NaCl-type RbBr
functional: PBEsol
formation enthalpy: -1.86 eV per atom
expt.: formation enthalpy = -389.2 kJ/mol (298 K)

Co2Cu (space group P2/m)
functional: PET-OMat-S (machine-learned potential)
formation enthalpy: 0.13 eV per atom

Ni2GeSi (space group Pmc21)
functional: revPBE
remark: doubtful: it includes the strain energy of another functional's geometry
formation enthalpy: -0.28 eV per atom

Mo1 N2 W1 (space group Imm2, No. 44)
functional: MACE-MPA-0 (machine-learned potential)
formation enthalpy: -0.33 eV per atom

Ga3 In3 P1 Sb5 (space group P31m, No. 157)
functional: PET-OMat-S+D3(BJ) (machine-learned potential)
formation enthalpy: -0.08 eV per atom

BNbO4 (space group I41/amd)
functional: PBE
remark: doubtful: it includes the strain energy of another functional's geometry
formation enthalpy: -2.50 eV per atom

Ge1 Pb1 Sn4 Te6 (space group C2/m, No. 12)
functional: PET-OMat-S (machine-learned potential)
formation enthalpy: -0.27 eV per atom

Hf1 O4 Ti1 (space group P2$_{1}$/m, No. 11)
functional: MACE-MPA-0 (machine-learned potential)
formation enthalpy: -3.40 eV per atom
expt.: Hf1 O4 Ti1 (orthorhombic alpha-PbO2 type, disordered, Pbcn): formation enthalpy = -2034 kJ/mol, or -3.513 eV/atom (powder, 298 K, oxide-melt solution calorimetry with tabulated oxide enthalpies)

Hg1 S1 (space group P6$_{3}$mc, No. 186)
functional: PBE
remark: doubtful
formation enthalpy: -0.13 eV per atom
expt.: Hg1 S1 (P3121): formation enthalpy = -58.2 kJ/mol (298 K, red form)

beta-MgCl$_{2}$
functional: MACE-MPA-0 (machine-learned potential)
remark: doubtful: it includes the strain energy of another functional's geometry
formation enthalpy: -1.97 eV per atom
expt.: MgCl2 (CdCl2 type, R-3m): formation enthalpy = -642 kJ/mol

O6 Pb2 Sn1 Ti1 (space group R3m, No. 160)
functional: PBE
formation enthalpy: -1.84 eV per atom

NaGaSe2 (space group I4/mcm)
functional: PBE+D3(BJ)
remark: doubtful: it includes the strain energy of another functional's geometry
formation enthalpy: -0.85 eV per atom

Mo1 N2 Ti1 (space group P$\bar{3}$m1, No. 164)
functional: PET-OMat-S (machine-learned potential)
formation enthalpy: -1.01 eV per atom

Fe1 Ru3 (space group P6$_{3}$/mmc, No. 194)
functional: LDA
remark: doubtful: it includes the strain energy of another functional's geometry
formation enthalpy: -0.01 eV per atom

S1 Se3 Sn2 (space group R$\bar{3}$m, No. 166)
functional: PBE
formation enthalpy: -0.34 eV per atom

orthorhombic perovskite CaTiO$_{3}$
functional: SevenNet-l3i5 (machine-learned potential)
formation enthalpy: -3.15 eV per atom
expt.: formation enthalpy = -1661 kJ/mol, or -3.4423 eV/atom (perovskite, 298.15 K)

Li2AgNbS4 (space group P-42m)
functional: PET-MAD-S 1.6+D3(BJ) (machine-learned potential)
formation enthalpy: -1.09 eV per atom

SnPtSSe3 (space group Pm)
functional: PBE
remark: doubtful: it includes the strain energy of another functional's geometry
formation enthalpy: -0.37 eV per atom

Br1 P1 Pb1 Sn1 (space group P2/m, No. 10)
functional: PBE
formation enthalpy: -0.36 eV per atom

K6 Se4 Zn1 (space group P6$_{3}$mc, No. 186)
functional: PBEsol
remark: doubtful: it includes the strain energy of another functional's geometry
formation enthalpy: -1.17 eV per atom

Mo3 Nb1 Ta1 Ti1 (space group Cmm2, No. 35)
functional: PBE
remark: doubtful: it includes the strain energy of another functional's geometry
formation enthalpy: -0.04 eV per atom

ZrMoN2 (space group P-6m2)
functional: PET-MAD-S 1.6 (machine-learned potential)
formation enthalpy: -1.07 eV per atom

S3 Sb2 (space group Pnma, No. 62), nanosheet, 1 layer thick
functional: SevenNet-l3i5+D3(BJ) (machine-learned potential)
formation enthalpy: -0.25 eV per atom

Bi2Te3-type In$_{2}$Te$_{3}$
functional: PET-OMAD-S (machine-learned potential)
remark: doubtful: it includes the strain energy of another functional's geometry
formation enthalpy: -0.25 eV per atom
expt.: In2Te3 (F-43m): formation enthalpy = -47 kcal/mol (298 K)

Ge5 Si3 Sn4 (space group Cm, No. 8)
functional: PBEsol
formation enthalpy: 0.08 eV per atom

Mo2 Re2 S7 Se1, nanosheet
functional: PBE
formation enthalpy: -0.59 eV per atom

Sr2NF (space group R-3m)
functional: PBE
formation enthalpy: -1.86 eV per atom

Bi1 Sb1 Te3 (space group P2/m, No. 10), nanosheet, 1 layer thick
functional: PBE+D3(BJ)
formation enthalpy: -0.09 eV per atom

Al1 Ga1 P1 Sb1 (space group Cm, No. 8)
functional: PBE+D3(BJ)
remark: doubtful: it includes the strain energy of another functional's geometry
formation enthalpy: -0.23 eV per atom

Hf2 S6 Zr1 (space group C2/m, No. 12), nanosheet, 1 layer thick
functional: RPBE
remark: doubtful: it includes the strain energy of another functional's geometry
formation enthalpy: -1.61 eV per atom

Al1 Co1 Fe2 (space group P4/mmm, No. 123)
functional: MACE-MPA-0 (machine-learned potential)
remark: doubtful: it relaxed to a cell whose proportions differ from the given one's by over 8%
formation enthalpy: -0.13 eV per atom

YNbSe4 (space group P2/m), sheet, 1 layer
functional: PBE+D3(BJ)
formation enthalpy: -0.98 eV per atom